Calculated properties

HSE06+D3(BJ) run on ordered CuBr₁.₅Cl₀.₅ [#6], cell parameters taken from Ag₂Br₃Cl finished: maximum site-projected spin moment = 0.585 μB
HSE06+D3(BJ) run on Sn₃S₄Se₂ [#8] finished: atomic volume = 22.7 Å^3/atom
DD-r2SCANH run on WSSe [#164], ε_biax = -2.4% in the (0001) plane finished: theoretical E_gap = 1.41 eV; vs experiment: WSSe (P3m1): optical gap 1.84 eV (film, 1 layer, photoluminescence band centre)
HSE run on ordered SrNiRuSi₁.₅Ge₀.₅ [#5] finished: DOS near EF (about ±0.2 eV) = 0.242 states/eV per atom